Computed values

DFT-r2SCAN predicts that an As-for-Si substitution (site 1 of 5) in W₃GeSi₅ [Cm] (site fraction 1/15) has an electronic density of states near the Fermi level (within about 0.4 eV) of 0.150 states/eV per atom.

HSEsol predicts that a Ta-for-Ti substitution in CrTiN₂ [R-3m] (site fraction 1/7) (remark: doubtful) has a total spin moment ms of the cell of 13.19 Bohr magnetons and a maximum atom-resolved spin moment of 2.653 Bohr magnetons.

DFT-PBEsol predicts that the (100) surface of B-type Sc2O3 [C2/m] (17.2 Å film) has an electron affinity (EA) of 2.5 eV.

DFT-PBE gives the (010) facet of Ru₂PAs [Pmc2₁] (slab thickness = 12.9 Å) an electronic density of states near the Fermi level (within about 0.2 eV) of 0.530 states/eV per atom.

DFT-PBEsol predicts that a neutral vacancy on the Zn sublattice (site 1 of 6) in Zn₃S₂Se [Cm] (simulation box of 36 atoms) (remark: doubtful) has a total spin moment ms of the cell of 0.033 Bohr magnetons.

DFT-PBE gives a Fe-for-Al substitution (site 3 of 4) in TiTaAl₄ [Amm2] (site fraction 1/24) a substitution energy E_sub of 0.0 eV.

PET-OMat-S (machine-learned potential) gives Ag₂CuSn [Pmmn] (remark: without LO-TO splitting) a highest-frequency Γ mode without LO–TO splitting of 155 cm^-1.

DFT (LDA) predicts that the (111) facet of fluorite-type plumbous fluoride (slab thickness = 17.0 Å) has an electron affinity (EA) of 2.6 eV.

Stillinger-Weber (force field) gives Hg₂ZnSeTe₂ [Imm2] a Hill-averaged shear modulus GH of 17.23 GPa, a Hill Young's modulus EH of 46.25 GPa, a ν_VRH of 0.342, a longitudinal wave velocity of the polycrystalline aggregate of 3.109 km s⁻¹, a transverse acoustic velocity vT in polycrystalline form of 1.523 km s⁻¹ and an elastic-constant Debye temperature TD of 164.2 K.

r2SCAN+D3(BJ)-ATM gives the (10-10) facet of MgAu₂Al [P6₃/mmc] (slab thickness = 7.6 Å) (remark: doubtful: it includes the strain energy of another functional's geometry) an E_surf of 1.6 J m⁻².

DFT-PBEsol predicts that germanium disulphide (GeS₂) [P3₂21] has a cell volume per atom of 23 Å³/atom. As measured, GeS2 (I-42d) has a volume of 22.88 Å³/atom (diffraction).

DFT-PBE gives the (11-20) facet of Zn₂SeTe [P3m1] (slab thickness = 10.3 Å) an ionization energy of 5.3 eV.

DFT-PBE gives a neutral vacancy on the N sublattice (site 4 of 4) in TaMo₇N₈ [P3m1] (simulation box of 32 atoms) an average outward relaxation of the first-neighbor shell around the defect of 0.035 Å and a max. displacement of host atoms of 0.109 Å.

DFT-PBE gives nickel disulphide (NiS₂) [Pnma] an electronic density of states near the Fermi level (within about 0.4 eV) of 0.697 states/eV per atom.

PBEsol+U gives CdCuF₄ [I4/mcm] a maximum atom-resolved spin moment of 0.762 Bohr magnetons.

DFT-r2SCAN gives a sheet of Sn4Se3S5 [Cm] (2 layers) (remark: doubtful) an electron affinity (EA) of 5.4 eV.